Calculated properties

Calculations on GaN, layered hexagonal structure, planar layers (constrained) (in-plane lattice fixed to that of wurtzite (0001) at -3% biaxial strain) with DFT-LDA (remark: not checked against measurements) yield a lattice parameter a of 3.058 Å and a lattice parameter c of 5.804 Å.
In experiments on SrTl (Pm-3m), a = 4.024 Å (CsCl type). Calculations on SrTl intermetallic in Pm-3m with RPBE yield a lattice parameter a of 4.191 Å.
Calculations on wurtzite-structure AlN containing 8.33 at.% calcium and 8.33 at.% tin relative to total cations (cell and ions relaxed to zero stress, single Al40Ca4Sn4N48 SQS cell) with GGA-PBEsol (remark: not checked against measurements) yield a lattice parameter a of 3.197 Å and a lattice parameter c of 5.097 Å.
With GGA-PBEsol, we obtain for vacancy-compensated ZrO2:Y (space group Pca21, 6.25 at.% Y on a cation basis, 1.56% of O sites empty, dopants filling neighboring cation planes ⊥ c in turn) (relaxed lattice, Zr30Y2O63 simulation cell) a lattice parameter a of 5.247 Å, a b-axis lattice parameter of 5.073 Å and a lattice parameter c of 5.105 Å.
Calculations on La-doped polar orthorhombic ZrO2 (Pca2₁) with La on 6.25% of cation sites and charge-compensating vacancies on 1.56% of O sites (cell and ions relaxed to zero stress, single Zr30La2O63 SQS cell) with r²SCAN (remark: not checked against measurements) yield a lattice parameter a of 5.317 Å, a b-axis lattice parameter of 5.099 Å and a lattice parameter c of 5.143 Å.
Calculations on Nd-doped polar orthorhombic HfO2 (Pca2₁) with Nd on 6.25% of cation sites and charge-compensating vacancies on 1.56% of O sites ((001) film, +2% epitaxial strain, one Hf30Nd2O63 SQS supercell) with r2SCAN+rVV10 (remark: not checked against measurements) yield a lattice parameter a of 5.363 Å, a b-axis lattice parameter of 5.141 Å and a lattice parameter c of 5.025 Å.
With DFT-LDA, we obtain for hexagonal wurtzite AlN containing lanthanum on 16.7% of cation sites, arranged as whole columns along [0001] (relaxed lattice, Al40La8N48 simulation cell) (remark: not checked against measurements) a lattice parameter a of 3.221 Å and a lattice parameter c of 5.147 Å.
Calculations on zinc-blende-type AlN alloyed with B at a cation fraction of 8.33% (cell and ions relaxed to zero stress, single Al44B4N48 SQS cell) with GGA-PBEsol (remark: not checked against measurements) yield a lattice parameter a of 4.315 Å.
With r²SCAN, we obtain for wurtzite-structure AlN containing 33.3 at.% magnesium and 16.7 at.% vanadium relative to total cations (cell and ions relaxed to zero stress, single Al24Mg16V8N48 SQS cell) (remark: not checked against measurements) a lattice parameter a of 3.216 Å and a lattice parameter c of 5.030 Å.
With GGA-PBEsol, we obtain for the rock-salt phase of MgO (I4/mmm phase in a (001) film epitaxially constrained to the VN lattice, pseudocubic setting with a ≤ b) (remark: not checked against measurements) a lattice parameter a of 4.074 Å, a unit cell parameter b of 4.074 Å, a c of 4.303 Å and a V per formula unit of 17.85 Å3.
Calculations on wurtzite Al0.75Sc0.25N with Y on 16.7% of the cation sites ((0001) film at 0% biaxial strain, one quasi-random Al28Sc12Y8N48 cell) with GGA-PBEsol (remark: not checked against measurements) yield a lattice parameter a of 3.358 Å and a lattice parameter c of 5.026 Å.
Calculations on orthorhombic Pca2_1 ZrO2:Sc (6.25% of cation sites) with compensating vacancies on 1.56% and additional uncompensated vacancies on 3.12% of the O sites (cell and ions relaxed to zero stress, single Zr30Sc2O61 SQS cell) with r²SCAN (remark: not checked against measurements) yield a lattice parameter a of 5.273 Å, a b-axis lattice parameter of 5.070 Å and a lattice parameter c of 5.093 Å.
Calculations on B-doped layered hexagonal Al0.67Sc0.33N (16.7% of cation sites, layers held flat) (εxx = εyy = +1% referred to the wurtzite phase's (0001) plane, one SQS realization, Al24Sc16B8N48) with r²SCAN (remark: not checked against measurements) yield a lattice parameter a of 3.253 Å and a lattice parameter c of 4.722 Å.
Measurements on Hf2PbC (P63/mmc) find a = 3.358 Å (powder). Calculations on the hafnium lead carbide Hf2PbC in P6_3/mmc with r²SCAN yield a lattice parameter a of 3.3694 Å and a c of 14.5984 Å.
With GGA-PBEsol, we obtain for wurtzite ZnO with 33.3% Mg on the cation sublattice (cell and ions relaxed to zero stress, single Zn32Mg16O48 SQS cell) (remark: not checked against measurements) a lattice parameter a of 3.245 Å and a lattice parameter c of 5.178 Å.
Experiment gives CaZnSn (P63mc) a = 4.655, c = 7.628 Å (diffraction). With r²SCAN, we obtain for CaZnSn intermetallic in P6_3mc a lattice parameter a of 4.644 Å and a c of 7.581 Å.
Experimentally, ZrB2 (P6/mmm) has a = 3.165, c = 3.52 Å (diffraction). With r²SCAN, we obtain for AlB2-type ZrB2 a lattice parameter a of 3.167 Å and a c of 3.551 Å.
With r2SCAN+rVV10, we obtain for zinc-blende-type AlN alloyed with Zn and Mo at cation fractions of 6.25% and 2.08%, respectively (cell and ions relaxed to zero stress, single Al44Zn3MoN48 SQS cell) (remark: not checked against measurements) a lattice parameter a of 4.387 Å.
With r2SCAN+rVV10, we obtain for layered hexagonal (held flat) AlN with Zr on 6.25% of the cation sites and compensating vacancies on 2.08% of the cation sites (stress-free, one quasi-random Al44Zr3N48 cell) (remark: not checked against measurements) a lattice parameter a of 3.324 Å and a lattice parameter c of 4.181 Å.
Calculations on the (10-10) 180° domain wall in wurtzite Zn0.833Cd0.167O (IDB*-type inversion domain wall (zigzag), one random occupation of a 216-site cell) with r2SCAN+rVV10 yield an a-axis lattice parameter (single domain) of 3.285 Å and a lattice parameter c of a single domain of 5.279 Å.
Calculations on perovskite (SrTiO3)_8 containing 4 substitutional Ca at Sr positions (single SQS, (111) film under 0% biaxial strain, space group P1, pseudocubic axes a ≤ b ≤ c) with r2SCAN+rVV10 (remark: not checked against measurements) yield a lattice parameter a of 3.852 Å, a unit cell parameter b of 3.857 Å, a c of 3.890 Å and a V per formula unit of 57.80 Å3.
Calculations on wurtzite-type AlN with boron on 16.7% of the cation sites, segregated to every second (0001) plane (relaxed lattice, Al40B8N48 simulation cell) with DFT-LDA (remark: not checked against measurements) yield a lattice parameter a of 3.023 Å and a lattice parameter c of 4.803 Å.
When V2H (I41/amd) is measured, a = 6.001, c = 6.619 Å (β1, tetragonal). Calculations on the vanadium hydride V2H in I4_1/amd with r²SCAN yield a lattice parameter a of 5.856 Å and a c of 6.645 Å.
With optB88-vdW, we obtain for the tungsten selenide WSe2 in P6_3/mmc (2H phase) a lattice parameter a of 3.330 Å and a c of 13.236 Å.
With r²SCAN, we obtain for the scandium nickel germanide Sc9Ni5Ge8 in Immm (a is the shortest and c the longest lattice vector) a lattice parameter a of 3.923 Å, a unit-cell parameter b of 8.990 Å and a c of 21.046 Å.
With HSE, we obtain for polar orthorhombic (space group No. 29) ZrO2 co-substituted with Gd (6.25% of cation sites) and Ga (6.25% of cation sites) plus compensating O-site vacancies (3.12% of O sites) (cell and ions relaxed to zero stress, single Zr28Gd2Ga2O62 SQS cell) (remark: not checked against measurements) a lattice parameter a of 5.277 Å, a b-axis lattice parameter of 5.080 Å and a lattice parameter c of 5.113 Å.
With GGA-PBEsol, we obtain for Al-doped polar orthorhombic HfO2 (Pca2₁) with Al on 6.25% of cation sites and charge-compensating vacancies on 1.56% of O sites ((111) film, 0% epitaxial strain, one Hf30Al2O63 SQS supercell) (remark: not checked against measurements) a lattice parameter a of 5.222 Å, a b-axis lattice parameter of 4.998 Å and a lattice parameter c of 5.021 Å.
With DFT-LDA, we obtain for perovskite SrTiO3 with 1 Y for Ti and 1 interstitial H in 8 formula units (lowest arrangement found, stress-free, space group P1, pseudocubic axes a ≤ b ≤ c) (remark: not checked against measurements) a lattice parameter a of 3.853 Å, a unit cell parameter b of 3.890 Å, a c of 3.994 Å, a V per formula unit of 59.86 Å3, an average bond angle at the anions bridging octahedra of 163.7 ° and a largest departure of a unit-cell angle from 90° of 0.2 °.
Calculations on wurtzite AlN with 16.7% Gd on the cation sublattice ((0001) film, 0% epitaxial strain, one Al40Gd8N48 SQS supercell) with r²SCAN (remark: not checked against measurements) yield a lattice parameter a of 3.232 Å and a lattice parameter c of 5.114 Å.
With r²SCAN, we obtain for polar orthorhombic (Pca21) HfO2 with La on 6.25% of the cation sites, compensating vacancies on 1.56% of the O sites and uncompensated vacancies on 3.12% of the O sites (stress-free, one quasi-random Hf30La2O61 cell) (remark: not checked against measurements) a lattice parameter a of 5.269 Å, a b-axis lattice parameter of 5.046 Å and a lattice parameter c of 5.093 Å.
With r2SCAN+rVV10, we obtain for La-doped polar orthorhombic HfO2 (Pca2₁) with La on 18.8% of cation sites and charge-compensating vacancies on 4.69% of O sites (cell and ions relaxed to zero stress, single Hf26La6O61 SQS cell) (remark: not checked against measurements; the polar phase is strongly distorted) a lattice parameter a of 5.268 Å, a b-axis lattice parameter of 5.168 Å and a lattice parameter c of 5.165 Å.
With r2SCAN+rVV10, we obtain for BaTiO3 perovskite (pseudomorphic (001) layer, equibiaxial strain -2%, crystal symmetry P4mm, pseudocubic axis convention a ≤ b) (remark: not checked against measurements) a lattice parameter a of 3.926 Å, a unit cell parameter b of 3.926 Å, a c of 4.131 Å, a V per formula unit of 63.66 Å3 and an average bond angle at the anions bridging octahedra of 173.3 °.